compound; space group; system; method; result; experiment
RuNi3Si2; #164; -; PET-OMat-S (machine-learned potential); "G_H 66.58 GPa; Young's modulus (Voigt–Reuss–Hill average) 181.6 GPa; single-crystal elastic constant C11 370.0 GPa; single-crystal elastic constant C12 203.4 GPa; single-crystal elastic constant C13 130.5 GPa; single-crystal elastic constant C33 339.5 GPa"; -
stishovite (SiO2); -; at 5 GPa; DFT-PBEsol; "G_H 218.0 GPa; Young's modulus (Voigt–Reuss–Hill average) 532.5 GPa; single-crystal elastic constant C11 452.6 GPa; single-crystal elastic constant C12 236.0 GPa; single-crystal elastic constant C13 197.9 GPa"; "SiO2 (P42/mnm) at ambient pressure: C12 199 GPa (single crystal, Brillouin scattering); SiO2 (stishovite (rutile structure), P42/mnm) at ambient pressure: C11 453 GPa (298 K), C13 203 GPa (298 K); SiO2 (stishovite, P42/mnm): Young's modulus 536.16 GPa (298 K, isotropic aggregate average from single-crystal elastic constants); SiO2 (stishovite, P42/mnm) at ambient pressure: shear modulus 220 GPa"
ScIn7N8; C2/m; -; GFN1-xTB (tight binding); "G_H 128.7 GPa; Young's modulus (Voigt–Reuss–Hill average) 240.6 GPa; Poisson's ratio (Hill) -0.065; aggregate compressional wave velocity V_P 5.290 km/s; v_t (polycrystal) 3.854 km/s; Θ_D (elastic) 548.5 K"; -
CuBaH3; Pm-3m; -; SevenNet-0 (machine-learned potential); "G_H 14.87 GPa; Young's modulus (Voigt–Reuss–Hill average) 41.19 GPa; single-crystal elastic constant C11 66.52 GPa; single-crystal elastic constant C12 56.23 GPa; single-crystal elastic constant C44 29.18 GPa; Poisson's ratio (Hill) 0.385"; -
Zn8S3Se3Te2; P3m1; -; Stillinger-Weber (force field); "G_H 35.76 GPa; Young's modulus (Voigt–Reuss–Hill average) 94.70 GPa; single-crystal elastic constant C11 157.5 GPa; single-crystal elastic constant C12 77.10 GPa; single-crystal elastic constant C13 56.24 GPa; single-crystal elastic constant C33 124.2 GPa"; -
PdMg2Zn; #123; -; MACE-MPA-0 (machine-learned potential); "G_H 29.44 GPa; Young's modulus (Voigt–Reuss–Hill average) 76.86 GPa; Poisson's ratio (Hill) 0.305; aggregate compressional wave velocity V_P 4.384 km/s; v_t (polycrystal) 2.321 km/s; Θ_D (elastic) 301.9 K"; -
Cd5Mg5S2Se8; #8; -; PET-MAD-S 1.6 (machine-learned potential); "G_H 16.99 GPa; Young's modulus (Voigt–Reuss–Hill average) 45.78 GPa"; -
MgCd2Hg3S6; #156; -; SevenNet-l3i5 (machine-learned potential); "G_H 14.90 GPa; Young's modulus (Voigt–Reuss–Hill average) 40.68 GPa; single-crystal elastic constant C11 74.86 GPa; single-crystal elastic constant C12 40.99 GPa; single-crystal elastic constant C13 35.41 GPa; single-crystal elastic constant C33 77.17 GPa"; -
Co2VSi6; #164; -; PET-OMat-S (machine-learned potential); "G_H 58.12 GPa; Young's modulus (Voigt–Reuss–Hill average) 153.7 GPa; single-crystal elastic constant C11 200.1 GPa; single-crystal elastic constant C12 124.9 GPa; single-crystal elastic constant C13 102.4 GPa; single-crystal elastic constant C33 236.3 GPa"; -
Ba3HfSn2O9; Cmmm; -; MACE-MPA-0 (machine-learned potential); "G_H 86.54 GPa; Young's modulus (Voigt–Reuss–Hill average) 215.1 GPa"; -
ordered Sc0.75Al0.25N; #166; -; SevenNet-0 (machine-learned potential); "G_H 106.7 GPa; Young's modulus (Voigt–Reuss–Hill average) 275.8 GPa; single-crystal elastic constant C11 368.4 GPa; single-crystal elastic constant C12 162.8 GPa; single-crystal elastic constant C13 133.4 GPa; single-crystal elastic constant C33 397.0 GPa"; -
trigonal Te; -; -; DFT-PBEsol; "G_H 23.41 GPa; Young's modulus (Voigt–Reuss–Hill average) 57.79 GPa; single-crystal elastic constant C11 53.27 GPa; single-crystal elastic constant C12 12.91 GPa; single-crystal elastic constant C13 33.44 GPa; single-crystal elastic constant C33 88.08 GPa"; shear modulus 15.7 GPa (A8), Young's modulus 42 GPa (hexagonal), C11 34.4 GPa (trigonal, single crystal, 298 K), C12 9 GPa (single crystal, 293 K, ultrasonic), C13 25 GPa (single crystal, 295 K, sound velocity), C33 72 GPa
cubic perovskite BaMoO3; Pm-3m; -; PET-OMat-S (machine-learned potential); "G_H 57.58 GPa; Young's modulus (Voigt–Reuss–Hill average) 153.1 GPa; single-crystal elastic constant C11 205.7 GPa; single-crystal elastic constant C12 121.6 GPa; single-crystal elastic constant C44 71.09 GPa; Poisson's ratio (Hill) 0.330"; shear modulus 94 GPa (cubic perovskite)
TaSi3C4; P3m1; -; PET-OMat-S (machine-learned potential); "G_H 114.1 GPa; Young's modulus (Voigt–Reuss–Hill average) 287.1 GPa; single-crystal elastic constant C11 389.9 GPa; single-crystal elastic constant C12 92.17 GPa; single-crystal elastic constant C13 98.73 GPa; single-crystal elastic constant C33 426.1 GPa"; -
Cu2SbBi; #187; -; PET-OMat-S (machine-learned potential); "G_H 21.42 GPa; Young's modulus (Voigt–Reuss–Hill average) 58.49 GPa; single-crystal elastic constant C11 99.01 GPa; single-crystal elastic constant C12 64.00 GPa; single-crystal elastic constant C13 56.76 GPa; single-crystal elastic constant C33 97.68 GPa"; -
ordered W0.6Mo0.4Si2; #12; -; PET-OMAD-S (machine-learned potential); "G_H 164.2 GPa; Young's modulus (Voigt–Reuss–Hill average) 390.4 GPa; Poisson's ratio (Hill) 0.189; aggregate compressional wave velocity V_P 7.095 km/s; v_t (polycrystal) 4.394 km/s; Θ_D (elastic) 608.3 K"; -
CdZn3Te4; P-43m; -; MACE-MPA-0+D3(BJ) (machine-learned potential); "G_H 17.00 GPa; Young's modulus (Voigt–Reuss–Hill average) 45.76 GPa; single-crystal elastic constant C11 61.69 GPa; single-crystal elastic constant C12 43.23 GPa; single-crystal elastic constant C44 25.58 GPa"; -
InGaAlN3; P3m1; -; PET-OMat-S (machine-learned potential); "G_H 86.41 GPa; Young's modulus (Voigt–Reuss–Hill average) 218.1 GPa; single-crystal elastic constant C11 280.2 GPa; single-crystal elastic constant C12 87.34 GPa; single-crystal elastic constant C13 74.09 GPa; single-crystal elastic constant C33 347.2 GPa"; -
In3P2As; #44; -; DFT (LDA); "G_H 31.87 GPa; Young's modulus (Voigt–Reuss–Hill average) 82.56 GPa"; -
PbGeSi14; #115; -; PET-OMat-S (machine-learned potential); "G_H 51.65 GPa; Young's modulus (Voigt–Reuss–Hill average) 126.9 GPa; single-crystal elastic constant C11 153.9 GPa; single-crystal elastic constant C12 27.09 GPa; single-crystal elastic constant C13 52.21 GPa; single-crystal elastic constant C33 129.1 GPa"; -
Rh2Bi; #225; -; MACE-MPA-0 (machine-learned potential); "G_H 20.92 GPa; Young's modulus (Voigt–Reuss–Hill average) 59.63 GPa; single-crystal elastic constant C11 157.8 GPa; single-crystal elastic constant C12 119.5 GPa; single-crystal elastic constant C44 22.22 GPa; Poisson's ratio (Hill) 0.425"; -
CuScGaO4; #160; -; SevenNet-l3i5 (machine-learned potential); "G_H 44.12 GPa; Young's modulus (Voigt–Reuss–Hill average) 121.5 GPa; single-crystal elastic constant C11 237.9 GPa; single-crystal elastic constant C12 137.1 GPa; single-crystal elastic constant C13 132.8 GPa; single-crystal elastic constant C33 205.7 GPa"; -
AlW7; #65; -; MACE-MPA-0 (machine-learned potential); "G_H 117.1 GPa; Young's modulus (Voigt–Reuss–Hill average) 312.6 GPa; Poisson's ratio (Hill) 0.335; aggregate compressional wave velocity V_P 5.232 km/s; v_t (polycrystal) 2.606 km/s; Θ_D (elastic) 346.8 K"; -
Fe3Ni; #221; at the lattice parameters of Fe3Pt; EAM (force field); "G_H 36.15 GPa; Young's modulus (Voigt–Reuss–Hill average) 97.83 GPa; single-crystal elastic constant C11 124.7 GPa; single-crystal elastic constant C12 104.2 GPa; single-crystal elastic constant C44 77.89 GPa; Poisson's ratio (Hill) 0.353"; -